Crystal, Space group, Theory, Bulk modulus B_0 [GPa], expt.
WZr₃Ge₃Si₅, P2, PET-OMAD-S (machine-learned potential), 137, -
GaZnCuSb₂, Pmmm, PET-MAD-S 1.6 (machine-learned potential), 62, -
Ge3STe2, I4/mmm, MACE-MPA-0 (machine-learned potential), 53, -
ZnCd3Se4, P-43m, DFT (r2SCAN), 55, -
SnSi5C6, Pm, PET-MAD-S 1.6 (machine-learned potential), 196, -
Cu3Au-type LiAu₃, -, DFT-PBEsol, 128, -
perovskite potassium magnesium fluoride, Pm-3m, DFT-PBEsol, 73, bulk modulus = 75.1 GPa (adiabatic)
TiHfC₂, P4/mmm, PET-OMat-S (machine-learned potential), 233, -
PdZrNb₂Si₄, Pm, PET-OMat-S (machine-learned potential), 133, -
AsSbSe3, R3m, PET-OMAD-S+D3(BJ) (machine-learned potential), 53, -
MgCd₂BeSe₄, Pmm2, PET-OMat-S (machine-learned potential), 49, -
PtFe4, I4/mmm, EAM (force field), 210, -
Lu2Si2O7, C2/m, DFT-PBEsol, 154, -
HgZn₃S₂Se₂, Cm, Stillinger-Weber (force field), 78, -
europium telluride, Fm-3m, r2SCAN+rVV10, 39, bulk modulus = 40 GPa (high-pressure compression)
NbHfO₄, P2₁, PET-OMat-S (machine-learned potential), 204, -